| compound | symmetry | theory | result | experimental value |
|---|---|---|---|---|
| tetragonal La2NiO4 | I4/mmm, #139 | r2SCAN+U | volume 14 Å³/atom | volume 13.61 Å³/atom (diffraction) |
| LiF | - | HSE06 | calculated least direct gap 11.67 eV | band gap 13.7 eV (rock salt, mostly low-temperature values) |